NaBrF2 (space group R-3m) was studied in PBEsol+D3(BJ), where its softest optical mode frequency at q = 0 (negative if unstable) equals -72.82 cm⁻¹.
Within r²SCAN+rVV10, FeSe (iron selenide) (space group P4/nmm) (remark: doubtful) is found to have an average volume per atom of 18.1 Å³/atom. In experiments on it, the volume is 19.65 Å³/atom (293 K, diffraction).
Within EAM (force field), Fe4Co3Ni intermetallic (space group Pmm2) ((010) plane strained biaxially by +2%) is found to have an average volume per atom of 11.6 Å³/atom.
WPBr (space group P-6m2) was studied in PBE+D3(BJ), where its near-Fermi-level density of states (DOS, window half-width ≈ 0.2 eV) equals 0.835 states/eV per atom.